Simulation summary

MgCu3O4 [No. 215] was studied in PBEsol, where its density of states within about 0.2 eV of the Fermi energy equals 1.131 states/eV per atom and its highest spin moment of any atom equals 0.000 Bohr magnetons. Within PBE, Ir2RhAl3 [P4/mmm] is found to have a formation energy per atom of -0.99 eV/atom. Pb3Pt2S4Se [No. 8] was studied in PW91, where its theoretical electronic band gap equals 0.00 eV. Fe2RuPd2Ni3 [No. 25] (+0.75% (010) biaxial strain) was studied in PW91, where its density of states within about 0.2 eV of the Fermi energy equals 0.951 states/eV per atom, its spin polarization near EF equals -18.90 % and its highest spin moment of any atom equals 3.102 Bohr magnetons. Within PBEsol, Ca2PbSn5 [No. 47] is found to have a maximum distance from Sn to its first-shell neighbors of 3.371 Å. 2H-WSe2 [P63/mmc] (-1.2% biaxial strain in the (0001) plane) was studied in optB88-vdW, where its lowest zone-centre optic mode frequency (negative when imaginary) equals 21.70 cm-1. Within PET-OMAD-S (machine-learned potential), Nb2TaRu3 [P4/mmm] is found to have a Voigt–Reuss–Hill shear modulus of 60.73 GPa, a VRH Young's modulus of 168.0 GPa, a C11 of 346.2 GPa, a C12 of 161.0 GPa, a C13 of 207.7 GPa and a C33 of 312.4 GPa. Within PBEsol, Cu3Ag3Sn2 [No. 25] is found to have a unit cell dimension a of 4.474 Å, a b lattice parameter of 5.809 Å, a c of 4.968 Å, a mass per unit volume of 9.667 g cm⁻³, a mean nearest-neighbour distance of 2.749 Å and a minimum first-shell distance around Ag of 2.750 Å. TaNbO5 [No. 25] was studied in PBE, where its formation energy per atom equals -2.79 eV/atom. Within PBE, Zn5S4Se [No. 160] is found to have a formation energy per atom of -0.78 eV/atom. Within PBE+D3(BJ), CuGaI3Br [No. 8] is found to have a unit cell dimension a of 13.18 Å, a b lattice parameter of 3.914 Å, a c of 6.969 Å, a mass per unit volume of 5.573 g cm⁻³, a mean nearest-neighbour distance of 2.688 Å and an interaxial angle β in the conventional cell of 100.2 degrees. Within PET-OMat-S (machine-learned potential), CsB2C6 [No. 38] (ε = +1.6% along [010], all other strain components zero) is found to have an elastic strain energy of 4.730 meV per atom and a σ_uniaxial (tensile > 0) of 5.946 GPa. Within PBEsol, B2 YZn is found to have a V/N of 21.8 A^3/atom. As measured, it has a volume of 22.56 Å³/atom (diffraction). h-BN [No. 194] (-3% uniaxial deformation along [1-100]) was studied in LDA, where its V/N equals 8.5 A^3/atom. When unstrained BN (P63/mmc) is measured, the volume is 9.04 Å³/atom (diffraction). Hg2SSe [No. 156] (ε = +1.5% along [0001], all other strain components zero) was studied in PBE, where its elastic strain energy equals 1.510 meV per atom and its σ_uniaxial (tensile > 0) equals 1.130 GPa. An atomically thin sheet of GaSe was studied in PBEsol, where its theoretical electronic band gap equals 1.69 eV. Within PBE, θ-Al2O3 (biaxially strained by +2% in the (001) plane, cell otherwise fixed) is found to have a theoretical smallest valence-to-conduction band gap at the same k-point of 4.312 eV. Experiment gives unstrained Al2O3 (α, R-3c) a band gap of 8.8 eV (300 K). Within PBEsol, TaHf2NbGe4 [No. 47] is found to have a formation energy per atom of -0.35 eV/atom. Mg5Ge3H [I4/mcm] was studied in PET-OMAD-S (machine-learned potential), where its C44 equals 25.22 GPa, its Hill-averaged Poisson ratio equals 0.283, its longitudinal sound velocity vl (polycrystalline) equals 5.143 km s⁻¹, its shear sound speed (polycrystalline) equals 2.828 km s⁻¹ and its Debye temperature (elastic) equals 362.4 K. In3P2As [No. 119] was studied in PBE, where its unit cell dimension a equals 4.268 Å, its c equals 18.07 Å, its mass per unit volume equals 4.858 g cm⁻³ and its mean nearest-neighbour distance equals 2.601 Å. Ho5Ni2In4 [No. 55] was studied in PBE, where its unit cell dimension a equals 7.964 Å, its b lattice parameter equals 17.82 Å and its c equals 3.594 Å. As measured, it has a = 7.886 Å (300 K, neutron powder diffraction, on the paper's own axes). GaAlNSb [Pmm2] was studied in PBEsol, where its V/N equals 18.2 A^3/atom. rutile SnO2 (under 6 GPa) was studied in rigid-ion Morse (force field), where its V/N equals 11.7 A^3/atom. As measured, SnO2 (P42/mnm) at ambient pressure has a volume of 11.92 Å³/atom (diffraction). RuAu4 [No. 166] was studied in SevenNet-0 (machine-learned potential), where its Voigt–Reuss–Hill shear modulus equals 23.75 GPa, its VRH Young's modulus equals 67.02 GPa, its C11 equals 212.9 GPa, its C12 equals 134.3 GPa, its C13 equals 89.97 GPa and its C33 equals 133.6 GPa. Within r2SCAN, cubic SrSi2 (remark: doubtful: it includes the strain energy of another functional's geometry) is found to have a formation energy per atom of -0.42 eV/atom. Experimentally, SrSi2 (I41/amd) has a formation enthalpy of -120.9 kJ/mol, or -0.4177 eV/atom (298 K, Knudsen effusion mass spectrometry and weight loss). Sc2TaNbO8 [No. 82] was studied in vdW-DF2, where its electron effective mass equals 2.50 m_e. Cu2CdSn [No. 187] (+1.2% (11-20) biaxial strain) was studied in PBEsol, where its V/N equals 18.0 A^3/atom. MnFe2Ni9 [No. 123] (+2.25% (001) biaxial strain) was studied in RPBE, where its net magnetic moment μ equals 1.23 μB per atom. Within MACE-MPA-0 (machine-learned potential), RbAu3Se2 [No. 164] is found to have a Voigt–Reuss–Hill shear modulus of 3.64 GPa, a VRH Young's modulus of 9.61 GPa, a C11 of 14.60 GPa, a C12 of 8.92 GPa, a C13 of 7.49 GPa and a C33 of 8.37 GPa. Within MACE-MPA-0 (machine-learned potential), Ba2TiNbO6 [No. 123] (under 5 GPa) (remark: without LO-TO splitting) is found to have a maximum zone-center phonon frequency (no LO-TO splitting) of 504 cm-1. An atomically thin sheet of InS (uniaxially strained in-plane by +0.75%, normal to a shortest lattice vector) was studied in r2SCAN, where its IP equals 6.60 eV. Within PBEsol, MgAgZn2 [Fm-3m] (at 4 GPa) is found to have a V/N of 15.1 A^3/atom.